Computed values

rhombohedral CoMg$_4$O$_5$ [R$\bar{3}$m], N replacing O (site 1 of 3), with 20% nitrogen
functional: PBEsol
a-axis length: 2.937 Å
c-axis length: 36.03 Å
mean distance between the dopant and its 6 nearest neighbours: 2.048 Å
relative change in mean atomic volume: -3.018 %

Al$_3$Cu$_2$Ni, (10$\bar{1}$0) slab, ~7 Å thick ({211} of the parent cubic lattice)
functional: PBEsol
a-axis length: 4.132 Å
length of lattice vector b: 5.065 Å
mean distance to the closest neighbouring atom: 2.459 Å
out-of-plane distance between the outermost atoms: 5.654 Å

monoclinic ordered Mg$_{0.375}$Zn$_{0.625}$O [Pm], La replacing Mg (site 2 of 3), 1 of 6 replaced
functional: PBEsol
a-axis length: 7.727 Å
length of lattice vector b: 3.335 Å
c-axis length: 7.727 Å
mean distance between the dopant and its 4 nearest neighbours: 2.260 Å
relative change in mean atomic volume: 4.608 %

trigonal TiZrHf$_2$Se$_8$ [P$\bar{3}$m1]
functional: r2SCAN+D3(BJ)
a-axis length: 3.711 Å
c-axis length: 24.55 Å

MgZnO2 [C2], Al substituting for Zn (site 3 of 3), 1 in 9
functional: PBEsol
a-axis length: 4.573 Å
length of lattice vector b: 13.66 Å
c-axis length: 4.559 Å
mean distance between the dopant and its 4 nearest neighbours: 1.806 Å
relative change in mean atomic volume: 0.121 %

delafossite RhCuO$_2$ [R$\bar{3}$m]
functional: PBE
a-axis length: 3.122 Å
c-axis length: 17.15 Å
experiment: a = 3.08, c = 17.09 Å

Al2AsSb [Cm], Ge substituting for Al (site 5 of 6), 8.33% Ge
functional: PBE
a-axis length: 22.13 Å
length of lattice vector b: 4.229 Å
c-axis length: 7.328 Å
mean distance between the dopant and its 4 nearest neighbours: 2.684 Å
relative change in mean atomic volume: 0.813 %

trigonal Ga$_6$N$_5$P [P3m1], O replacing N (site 3 of 5), with 20% oxygen
functional: r2SCAN
a-axis length: 3.330 Å
c-axis length: 16.35 Å
mean distance between the dopant and its 4 nearest neighbours: 2.042 Å
relative change in mean atomic volume: 3.094 %

rhombohedral CuRu [R$\bar{3}$m]
functional: PBEsol
a-axis length: 2.612 Å
c-axis length: 12.81 Å
ρ$_{calc}$: 10.84 g/cc
mean distance to the closest neighbouring atom: 2.612 Å
shortest nearest-neighbor distance: 2.612 Å

trigonal ordered GaSe$_{0.75}$S$_{0.25}$ [P3m1], P replacing Se (site 2 of 3), 1 of 12 replaced
functional: PBE+D3(BJ)
a-axis length: 3.742 Å
c-axis length: 15.46 Å
mean distance between the dopant and its 3 nearest neighbours: 2.313 Å
relative change in mean atomic volume: -1.323 %

rhombohedral YKO$_2$ [R$\bar{3}$m]
functional: PBEsol
a-axis length: 3.437 Å
c-axis length: 18.46 Å
ρ$_{calc}$: 4.219 g/cc
mean distance to the closest neighbouring atom: 2.411 Å
average distance from O to its 3 nearest neighbors: 2.292 Å
experiment: a = 3.47, c = 18.6 Å (α-NaFeO2 type)

tetragonal In$_2$MgS$_4$ [I4$_1$/amd], Si replacing In, 1 of 8 replaced
functional: PBEsol
a-axis length: 7.569 Å
c-axis length: 10.61 Å
mean distance between the dopant and its 6 nearest neighbours: 2.402 Å
relative change in mean atomic volume: -2.370 %

rhombohedral AlScO$_3$ [R32]
functional: PBEsol
a-axis length: 5.069 Å
c-axis length: 13.59 Å
ρ$_{calc}$: 3.953 g/cc
mean distance to the closest neighbouring atom: 1.959 Å
average distance from Sc to its 6 nearest neighbors: 2.102 Å
experiment: AlScO3 (perovskite, Pnma): density = 4.28 g/cm³

α-Ta
functional: PBEsol
a-axis length: 3.283 Å
experiment: a = 3.3 Å (bcc, bulk)

trigonal Al$_2$W$_3$Ti$_3$C$_4$ [P$\bar{3}$m1]
functional: PBE
a-axis length: 3.070 Å
c-axis length: 18.58 Å

hexagonal diamond Si [P63/mmc], P substituting for Si, under -1.5% of biaxial strain in the (0001) plane, 1 in 36
functional: PBEsol
a-axis length: 3.769 Å
c-axis length: 6.319 Å
mean distance between the dopant and its 4 nearest neighbours: 2.316 Å
relative change in mean atomic volume: -0.704 %

monoclinic InSc$_2$N$_3$ [C2/m]
functional: PBEsol
a-axis length: 10.16 Å
length of lattice vector b: 4.526 Å
c-axis length: 6.413 Å
ρ$_{calc}$: 5.874 g/cc
mean distance to the closest neighbouring atom: 2.232 Å
β (conventional cell): 108.9 deg

β-Sn [I41/amd]
functional: PBE
a-axis length: 5.930 Å
c-axis length: 3.228 Å
ρ$_{calc}$: 6.947 g/cc
mean distance to the closest neighbouring atom: 3.073 Å
shortest nearest-neighbor distance: 3.073 Å
experiment: a = 5.831, c = 3.182 Å (β), density = 7.298 g/cm³ (β (white, tetragonal))

tetragonal Pd$_2$LaGe$_2$ [I4/mmm]
functional: PBEsol
a-axis length: 4.337 Å
c-axis length: 10.09 Å
ρ$_{calc}$: 8.700 g/cc
mean distance to the closest neighbouring atom: 2.666 Å
shortest nearest-neighbor distance: 2.493 Å
experiment: a = 4.338, c = 10.063 Å (CeAl2Ga2 type)

orthorhombic GeSe$_2$ [Fdd2]
functional: PBE
a-axis length: 11.73 Å
length of lattice vector b: 24.20 Å
c-axis length: 8.665 Å
ρ$_{calc}$: 3.734 g/cc
mean distance to the closest neighbouring atom: 2.398 Å
average distance from Ge to its 4 nearest neighbors: 2.400 Å
experiment: GeSe2 (amorphous): density = 4.16 g/cm³ (293 K)

AlGaAs2 [I-4m2], Ge substituting for As (next to 2 Al and 2 Ga), 1 in 16
functional: PBEsol
a-axis length: 8.029 Å
c-axis length: 11.44 Å
mean distance between the dopant and its 4 nearest neighbours: 2.452 Å
relative change in mean atomic volume: 0.230 %

orthorhombic BaO$_2$ [Immm], (100) biaxial strain, ε$_∥$ = -1.6%
functional: PBEsol
a-axis length: 3.713 Å
length of lattice vector b: 3.823 Å
c-axis length: 6.644 Å

orthorhombic CoFeB$_2$ [Pmc2$_1$]
functional: PBEsol
a-axis length: 3.007 Å
length of lattice vector b: 3.918 Å
c-axis length: 5.216 Å
ρ$_{calc}$: 7.371 g/cc
mean distance to the closest neighbouring atom: 1.953 Å
shortest nearest-neighbor distance: 1.823 Å

trigonal ordered NbSe$_{1.5}$Te$_{0.5}$ [P3m1], (0001) biaxial strain, ε$_∥$ = +1%
functional: PBE+D3(BJ)
a-axis length: 3.507 Å
c-axis length: 12.36 Å